First-principles data

Compound  Space group  Case  Functional  Remark  Result  experiment
trigonal Ag3Au2La4  P-3m1  (11-20) face, film 10.2 angstroms in thickness  r2SCAN+SOC  -  density of states within about 0.2 eV of the Fermi level 0.924 states/eV per atom  -
rhombohedral Al7P2AsSb4  R3m  germanium-for-antimony substitution (site 1 of 4), on 1 of 16 sublattice sites  PET-OMat-S (machine-learned potential)  -  substitution energy 0.56 eV  -
rhombohedral Al3Pd4Ti  R-3m  neutral vacancy on the aluminum sublattice (site 2 of 2), periodic cell with 32 atoms  DFT (r2SCAN)  -  mean outward shift of the defect site's first shell of neighbours 0.006 Å; largest shift of a host atom 0.052 Å  -
GaAlSb2  Pmn21  (100) surface, 4.3 Å film  DFT (r2SCAN)  -  electron affinity 3.78 eV  -
monoclinic AlAg2La8  C2/m  -  r2SCAN+SOC  -  volume 32.0 Å³ per atom  -
tetragonal Mo4Ge3Si5  P4mm  neutral vacancy on the silicon sublattice (site 2 of 5), supercell size: 48 atoms, reference: pure elements  DFT-PBEsol  -  formation energy 2.39 eV  -
tetragonal AlGaPt2Sr  I-4m2  (100) face, film 10.5 angstroms in thickness  WC  -  density of states within about 0.2 eV of the Fermi level 0.465 states/eV per atom  -
Sr6Sn2O  P21/c  neutral O vacancy, 36-atom cell  hybrid DFT (HSE06)  doubtful: the k-mesh, or the interpolation on it, may be too coarse  net spin moment of the cell 2 μB; largest spin moment on one atom 0.045 μB  -
tetragonal Cu2ErSi2  I4/mmm  (100) face, film 5.9 angstroms in thickness  DFT-PBEsol  doubtful  density of states within about 0.2 eV of the Fermi level 1.691 states/eV per atom  -
cubic InAgMg3  Pm-3m  neutral vacancy on the silver sublattice, periodic cell with 30 atoms  DFT (r2SCAN)  -  density of states within about 0.4 eV of the Fermi level 0.318 states/eV per atom  -
B2 PdMn  -  nickel-for-palladium substitution, on 1 of 16 sublattice sites  MACE-MPA-0 (machine-learned potential)  -  substitution energy 0.60 eV  -
Y3NiIn2Ga3  P31m  Al substituting for Ga, 1 in 9  HISS  -  density of states within about 0.4 eV of the Fermi level 0.275 states/eV per atom  -
tetragonal B4P2AsSb  P-4m2  -  DFT (r2SCAN)  -  calculated widest gap near the Fermi level 0.824 eV; calculated gap between filled and empty levels 0.824 eV  -
rhombohedral Al4AgCo2  R-3m  -  EAM (force field)  doubtful: it relaxed to a cell whose proportions differ from the given one's by over 8%; without LO-TO splitting  highest zone-center phonon 306 cm⁻¹  -
orthorhombic Pt2TiZrSi2  Pmc2_1  (010) face, film 7.4 angstroms in thickness  DFT (r2SCAN)  -  surface energy 2.32 J/m²  -
monoclinic AgNCO  P2_1/m  -  r2SCAN+D3(BJ)  -  lattice constant a 3.295 Å; lattice constant b 6.150 Å; lattice constant c 5.610 Å; density 4.384 g/cm³; mean distance to the nearest neighbour 1.422 Å; β of the conventional cell 93.09 °  a = 5.474, b = 6.378, c = 3.417 Å (neutron powder diffraction, on the paper's own axes), density 4 g/cm³ (293 K)
Ca3Mg2Cu2P4  P-3m1  neutral Ca-on-Mg antisite, 33-atom cell  hybrid DFT (HSE06)  -  calculated widest gap near the Fermi level 0.984 eV; calculated gap between filled and empty levels 0.984 eV  -
monoclinic V2MnCa2O8  C2/m  -  hybrid DFT (HSE06)  -  density 3.978 g/cm³; mean distance to the nearest neighbour 1.931 Å; lattice constant a 11.10 Å; lattice constant b 6.031 Å; lattice constant c 4.868 Å; β of the conventional cell 110.7 °  -
SrAgTaS4  P21/m  (001) surface, 7.7 Å film  DFT (r2SCAN)  -  calculated smallest direct gap 2.459 eV  -
rhombohedral Cd6S5Se  R3  gallium-for-cadmium substitution (site 1 of 4), on 1 of 12 sublattice sites  hybrid DFT (HSE06)  doubtful: it includes the strain energy of another functional's geometry  substitution energy 1.17 eV  -
rhombohedral MoWTi2C4  R3m  -  DFT (r2SCAN)  -  lattice constant a 3.056 Å; lattice constant c 30.33 Å; density 8.600 g/cm³; mean distance to the nearest neighbour 2.162 Å; shortest distance between two atoms 2.155 Å  -
rhombohedral AlAuS2  R-3m  (11-20) face, film 12.3 angstroms in thickness  TASK  -  electron affinity 3.17 eV  -
tetragonal Bi2Mn2Ba  I4/mmm  -  DFT-PBEsol  not the ground state  density of states within about 0.2 eV of the Fermi level 0.941 states/eV per atom; spin polarisation near the Fermi level -46.67 %; largest spin moment on one atom 3.814 μB  ordered moment 3.83 μB (ThCr2Si2-type, single crystal, for Mn, 4 K, single-crystal neutron diffraction)
triclinic HMnCl3  P-1  sheet, 1-layer-thick film  SOGGA  not the ground state  largest spin moment on one atom 4.438 μB  -
orthorhombic PNF2  Cmc2_1  -  HSE06+BSE  -  binding energy of the lowest direct exciton 2.337 eV; energy of the lowest bright exciton 5.386 eV; refractive index at 589 nm with excitons 1.603  PNF2 (monoclinic, P21/c): refractive index 1.463 (single crystal, greatest principal value)
cubic NiRh2Ge  Fm-3m  (110) face, film 4.2 angstroms in thickness  hybrid DFT (HSE06)  doubtful: it includes the strain energy of another functional's geometry  surface energy 1.41 J/m²  -
monoclinic GaCuBr4  C2  -  DFT-PBEsol  -  lattice constant a 8.123 Å; lattice constant b 10.51 Å; lattice constant c 5.745 Å; density 4.336 g/cm³; mean distance to the nearest neighbour 2.367 Å; mean distance from Ga to its 4 nearest neighbours 2.358 Å  -
rhombohedral Pd3Se2  R3  bromine-for-selenium substitution, on 1 of 14 sublattice sites  DFT (r2SCAN)  -  lattice constant a 6.480 Å; lattice constant c 7.849 Å; mean distance from the doped site to its 6 nearest neighbours 2.666 Å; change in volume per atom 0.722 %  -
tetragonal Pd6ScLa  P4/mmm  gold-for-palladium substitution (next to 8 Pd and 4 Sc), on 1 of 24 sublattice sites  hybrid DFT (HSE06)  -  density of states within about 0.4 eV of the Fermi level 0.218 states/eV per atom  -
tetragonal AlFe8  I4/mmm  cobalt-for-iron substitution (next to 1 Al and 13 Fe), on 1 of 24 sublattice sites  DFT (r2SCAN)  -  lattice constant a 8.556 Å; lattice constant c 2.913 Å; mean distance from the doped site to its 14 nearest neighbours 2.643 Å; change in volume per atom -0.295 %  -
monoclinic In2Ni2Sr  C2/m  -  DFT-PBEsol  -  elastic Debye temperature 246.2 K  -
monoclinic PbThRb2S4  P2/m  strontium-for-lead substitution, on 1 of 4 sublattice sites  hybrid DFT (HSE06)  -  substitution energy -3.48 eV  -